crystal  space group  system  experiment  theory  theoretical band gap [eV]
La2O3 (lanthana)  R-3c  (0001)-oriented surface, film thickness 5.1 Å  bulk La2O3 (P-3m1): band gap = 5.5 eV (optical edge)  HISS+SOC  3.71